DFT results

Q: What does PET-OMAD-S (machine-learned potential) give for PbMg8Ge3 (space group Pm-3m, no. 221)?
A: The K0 is 46 GPa.

Q: What does SevenNet-l3i5 (machine-learned potential) give for zinc-blende aluminum arsenide (space group F-43m, no. 216) (-1.5% uniaxial strain along [110])?
A: The atomic volume is 23.4 Å³ per atom.
As measured, unstrained AlAs (F-43m) has a volume of 22.67 Å³/atom (diffraction).

Q: What does PBE+rVV10L give for InNaSe2 (space group R-3m, no. 166) (+3.6% biaxial strain in the (0001) plane)?
A: The strain energy is 17.32 meV atom⁻¹ and the mean in-plane stress σ∥ (positive = tensile) is 3.018 GPa.

Q: What does PET-OMAD-S (machine-learned potential) give for lanthanum nickel borocarbide (space group I4/mmm, no. 139)?
A: The G_Hill is 52.11 GPa, the modulus of elasticity (Hill average) is 141.2 GPa, the elastic stiffness constant C11 is 256.0 GPa, the elastic stiffness constant C12 is 124.6 GPa, the elastic stiffness constant C13 is 110.4 GPa and the elastic stiffness constant C33 is 251.8 GPa.

Q: What does HSEsol give for matlockite (PbFCl) (space group P4/nmm, no. 129)?
A: The calculated band gap is 4.43 eV.
In experiments on it, the band gap is 5.2 eV (single crystal, reflection spectroscopy).

Q: What does PBEsol give for ordered Sc0.75Al0.25N (space group I4/mmm, no. 139) (-1% biaxial strain in the (001) plane)?
A: The G_Hill is 172.9 GPa, the modulus of elasticity (Hill average) is 415.5 GPa, the elastic stiffness constant C11 is 458.6 GPa, the elastic stiffness constant C12 is 122.2 GPa and the elastic stiffness constant C13 is 128.0 GPa.

Q: What does PBEsol give for wurtzite aluminum antimonide?
A: The density is 4.242 g/cm^3, the mean nearest-neighbor separation is 2.662 Å, the lattice parameter along the a axis is 4.338 Å, the unit-cell parameter c is 7.145 Å and the Sb-site bond length averaged over the 4 nearest neighbours is 2.664 Å.
In the lab, AlSb (F-43m) shows a density of 4.18 g/cm³ (solid at its melting point).

Task: estimate the r2SCAN result for rock-salt TaC (space group Fm-3m) (at 12 GPa).
Answer: λep 0.864 and 300 K electron mean free path 4.353 nm
As measured, TaC (Fm-3m) at ambient pressure has an electron–phonon coupling constant of 0.62.

Q: What does MACE-MPA-0 (machine-learned potential) give for NiCuAl (space group P3m1) (remark: without LO-TO splitting)?
A: The highest Γ-point phonon frequency is 310 cm-1.

Q: What does PBEsol give for Cr3Si-type Nb3Sb?
A: The K0 is 188 GPa.

Q: What does SCAN give for wurtzite magnesium sulphide?
A: The atomic volume is 22.4 Å³ per atom.
In the lab, MgS (Fm-3m) shows a volume of 17.61 Å³/atom (diffraction).

Task: estimate the LDA result for fcc elemental silver.
Answer: atomic volume 16.1 Å³ per atom
As measured, Ag (Fm-3m) has a volume of 16.87 Å³/atom (diffraction).

Task: estimate the PBE result for Mg3CaS4 (space group Pm-3m, no. 221).
Answer: effective mass of electrons 0.34 m_e

Q: What does PBEsol give for ordered LiI0.75Cl0.25 (space group Pm-3m, no. 221)?
A: The density is 3.878 g/cm^3, the mean nearest-neighbor separation is 2.875 Å, the lattice parameter along the a axis is 5.750 Å, the average bond length from Cl to its 6 closest atoms is 2.875 Å and the average bond length from I to its 6 closest atoms is 2.875 Å.

Q: What does LDA give for ordered W0.5Mo0.5Ge0.5Si0.5 (space group Pmm2, no. 25)?
A: The formation energy per atom is -0.12 eV per atom.

Q: What does PBEsol give for Al2InN3 (space group I-4m2, no. 119) (remark: doubtful)?
A: The harmonic mean of the directional hole effective masses is 0.496 m_e.